Calculated properties

As measured, CH4N2O (P-421m) has a highest zone-centre phonon of 3453 cm⁻¹ (film, FTIR transmission). According to HSE06+D3, tetragonal urea (CH$_4$N$_2$O) (at 6 GPa) (remark: without LO-TO splitting) has a highest phonon wavenumber at q = 0 (without LO–TO splitting) of 3638 cm-1.